Simulation summary

According to DFT-LDA, Mn2HfZr2S8 (C2/m) (remark: doubtful) has an average volume per atom of 18.1 Å3/atom.

According to SG4, orthorhombic Co1 Ga4 Pt1 Sc2 (Amm2) has an average volume per atom of 15.9 Å3/atom.

According to HISS, cubic Mn3 Si1 (Pm-3n) (at 4 GPa) (remark: doubtful) has an average volume per atom of 15.1 Å3/atom. In the lab, Mn3 Si1 (Fm-3m) at ambient pressure shows a volume of 11.71 Å³/atom (diffraction).

At the PET-OMAD-S (machine-learned potential) level, monoclinic As3 Ba1 W1 (C2/m) shows an average volume per atom of 28.0 Å3/atom.

At the DFT-LDA level, HfZrO4 (P21/c) shows an average volume per atom of 12.3 Å3/atom.

At the PET-OMat-S (machine-learned potential) level, rhombohedral C2 N2 Nb1 Ti3 (R3m) shows an average volume per atom of 10.3 Å3/atom.

According to r2SCAN meta-GGA, rhombohedral ordered In0.8Ga0.2P0.2Sb0.8 (R3m) has an average volume per atom of 32.2 Å3/atom.

According to SOGGA, wurtzite-stannite Cu2HgSiS4 has an average volume per atom of 18.6 Å3/atom.

At the TM level, TaAg3 (P-6m2) shows an average volume per atom of 17.1 Å3/atom.

At the r2SCAN meta-GGA level, orthorhombic Mg2 O4 Ti1 (Imma) (at 8 GPa) shows an average volume per atom of 10.2 Å3/atom.

At the SCAN+rVV10 level, tetragonal P1 Sb1 Se1 (P4/nmm) shows an average volume per atom of 22.7 Å3/atom.

At the r2SCAN meta-GGA level, cubic perovskite KNbO3 (at 16 GPa) shows an average volume per atom of 11.9 Å3/atom. When KNbO3 (P4mm) at ambient pressure is measured, the volume is 12.98 Å³/atom (diffraction).

According to r2SCAN+D3(BJ), triclinic C7H8O2Te (P-1) (-1.5% uniaxial strain along [010]) has an average volume per atom of 10.5 Å3/atom.

At the OFR2 level, AgAl3 (P63/mmc) shows an average volume per atom of 17.8 Å3/atom.

According to r2SCAN meta-GGA, monoclinic ordered Zr0.5Ti1.5CoPb (Pm) has an average volume per atom of 18.4 Å3/atom.

At the r2SCAN meta-GGA level, cubic Cu (Fm-3m) shows an average volume per atom of 11.5 Å3/atom. Experiment gives it a volume of 11.81 Å³/atom (diffraction).

At the DFT (PBEsol) level, HfZrTi2V2Ru2 (P-4m2) (remark: not the ground state) shows an average volume per atom of 15.8 Å3/atom.

According to r2SCAN meta-GGA, Ni5In3 (Cmmm) (+0.8% biaxial strain in the (010) plane) has an average volume per atom of 14.0 Å3/atom.

At the r2SCAN meta-GGA level, rhombohedral Al3 Ga2 N3 P2 (R3m) shows an average volume per atom of 14.2 Å3/atom.

According to HISS, tetragonal Cu9 Ge1 In2 (P4/mmm) has an average volume per atom of 13.6 Å3/atom.

According to r2SCAN+D3(BJ), Pt5SSe4Te5 (P3m1) (-0.5% biaxial strain in the (0001) plane) has an average volume per atom of 22.1 Å3/atom.

According to SevenNet-0 (machine-learned potential), monoclinic In1 Nb1 O4 (Cc) has an average volume per atom of 12.8 Å3/atom. Measurements on In1 Nb1 O4 (P2/c) find a volume of 11.96 Å³/atom (diffraction).

At the MACE-MPA-0+D3(BJ) (machine-learned potential) level, GaYN2 (P-3m1) shows an average volume per atom of 14.2 Å3/atom.

According to HSE06+D3, C6H8B2O4 (P-1) has an average volume per atom of 8.9 Å3/atom. Experiment gives C6H8B2O4 (P-1) a volume of 9.30 Å³/atom (293 K, diffraction).

According to HISS, NaNi2Ga (P63/mmc) has an average volume per atom of 17.9 Å3/atom.

At the LAK level, rhombohedral As1 Cu1 S1 Si1 (R3m) shows an average volume per atom of 19.9 Å3/atom.

According to r2SCAN meta-GGA, cubic Cu3 N1 (Pm-3m) (-0.8% biaxial strain in the (110) plane) has an average volume per atom of 13.5 Å3/atom. Measurements on unstrained Cu3 N1 (Pm-3m) find a volume of 13.87 Å³/atom (diffraction).

According to r2SCAN meta-GGA, tetragonal F1 H5 Sn1 Tl2 (I4mm) has an average volume per atom of 16.2 Å3/atom.

At the r2SCAN meta-GGA level, tetragonal Au4 Mg3 Nb1 (P4/mmm) shows an average volume per atom of 17.4 Å3/atom.

According to SG4, tetragonal As4 Ge1 In2 Zn1 (I-42m) has an average volume per atom of 25.2 Å3/atom.

At the HSE06 hybrid DFT level, cubic Ca1 O6 P1 Ra1 Sc1 (F-43m) shows an average volume per atom of 11.6 Å3/atom.

According to MACE-MPA-0 (machine-learned potential), RhCo2Cu2Al5 (C2/m) has an average volume per atom of 13.6 Å3/atom.